Crystal & Symmetry & Functional & Result & experiment \\
\hline
zinc diphosphide & Pna2$_1$ & r²SCAN & m$_h$* along a 0.38 m_e; effective mass of holes in the c direction 0.63 m_e; hole effective mass along the b axis 0.71 m_e & ZnP2 (P21/c): hole mass 4.27 m_e (along a, exciton reflectivity and transmission spectra) \\
Cs$_2$Ag$_2$SrBr$_6$ & C2/m & r²SCAN+rVV10 & hole effective mass along the b axis 0.81 m_e; hole mass along an axis tilted 3° from [10$\bar{1}$] 1.4 m_e; hole effective mass m$_h$* at 23° from the (001) normal 6.5 m_e & - \\
C$_7$H$_{16}$N$_8$O$_4$S$_2$ & C2 & r²SCAN+rVV10 & effective mass of holes in the c direction 3.8 m_e; hole effective mass along the b axis 13 m_e & - \\
Tl(H2)(SH) & Pmc21 & r²SCAN+rVV10 & m$_h$* along a 0.61 m_e; effective mass of holes in the c direction 0.93 m_e; hole effective mass along the b axis 3.0 m_e & - \\
Al2SeO6 & Pnnm & r²SCAN & effective mass of holes in the c direction 1.1 m_e; m$_h$* along a 2.3 m_e; hole effective mass along the b axis 4.2 m_e & - \\
CdAlSbPo & R3m & r²SCAN+rVV10 & valence-band hole effective mass within the ab plane 0.30 m_e; effective mass of holes in the c direction 1.2 m_e & - \\
Sr$_4$SiAs$_4$ & P4$_2$/nmc & r²SCAN+rVV10 & valence-band hole effective mass within the ab plane 0.80 m_e; effective mass of holes in the c direction 3.5 m_e & - \\
C6H14Mo2N2O8S4Zn & P21 & r²SCAN+rVV10 & hole effective mass along the b axis 31 m_e & - \\
NaCuZn$_2$Cl$_6$ & C2/c & r²SCAN+rVV10 & hole effective mass at 20° from the c axis 13 m_e; hole mass along an axis tilted 8° from [101] 35 m_e & - \\
C3H2AgN3O2 & P21/c, no. 14 & r²SCAN+rVV10 & hole effective mass along the b axis 5.7 m_e; effective mass of holes in the c direction 9.6 m_e & - \\
AcRe2O8Br & C2/m & r²SCAN & effective mass of holes at 2° to the a-axis 24 m_e; hole effective mass along the b axis 45 m_e & - \\
RbFe(HPO$_3$)$_2$ & P6$_3$mc & r²SCAN+U & valence-band hole effective mass within the ab plane 1.4 m_e & - \\
LiMn$_2$(PO$_4$)$_2$ & P2$_1$ & r²SCAN+U & effective mass of holes in the c direction 1.3 m_e & - \\
NiGaTeO$_6$ & P$\bar{3}$1c & r²SCAN+U & valence-band hole effective mass within the ab plane 3.9 m_e; effective mass of holes in the c direction 1.0 m_e & - \\
NaNpBr$_4$ & Imma & r²SCAN+rVV10 & hole effective mass along the b axis 1.1 m_e & - \\
KCuPaTe$_3$ & Cmcm & r²SCAN+rVV10 & m$_h$* along a 47 m_e & - \\
CuCr(PO4)2 & P21/m & r²SCAN+U & hole effective mass along the b axis 1.1 m_e; m$_h$* along a 4.2 m_e & - \\
Fe(SO$_4$)$_2$ & P1 & r²SCAN+U & hole mass along an axis tilted 19° from [111] 8.0 m_e; effective mass of holes at 19° to the a-axis 12 m_e; hole mass along an axis tilted 15° from [01$\bar{1}$] 17 m_e & - \\
HoPSe$_2$S$_2$ & P$\bar{1}$ & r²SCAN+rVV10 & hole mass along an axis tilted 15° from [1$\bar{1}$$\bar{1}$] 1.0 m_e; hole mass along an axis tilted 13° from [11$\bar{1}$] 1.5 m_e; hole mass along an axis tilted 17° from [101] 3.5 m_e & - \\
C4H14Cl4CuN2 & P21/c & r²SCAN+rVV10 & hole effective mass along the b axis 3.4 m_e; hole effective mass at 2° from the c axis 3.5 m_e; m$_h$ at 2° to the (100) plane normal 28 m_e & - \\
Sr2InPuO6 & P21/c & r²SCAN & hole effective mass m$_h$* at 9° from the (001) normal 3.0 m_e; hole effective mass along the b axis 5.6 m_e; effective mass of holes at 9° to the a-axis 10 m_e & - \\
Li2TlAgCl6 & R3 & r²SCAN & valence-band hole effective mass within the ab plane 6.3 m_e; effective mass of holes in the c direction 3.6 m_e & - \\
PaIBr$_2$ & Imm2 & r²SCAN+rVV10 & m$_h$* along a 19 m_e & - \\
SrAcNpN$_4$ & I4mm & r²SCAN & valence-band hole effective mass within the ab plane 1.4 m_e; effective mass of holes in the c direction 3.0 m_e & - \\